MACE-MPA-0 (machine-learned potential) predicts that NbMoRuCo (Pmmm) ((001)-plane biaxial strain: +1.2%) has a volume of 14.7 Å³/atom. LAK predicts that marcasite-type RuP2 has a volume of 15.0 Å³/atom. Experimentally, it has a volume of 14.42 Å³/atom (diffraction).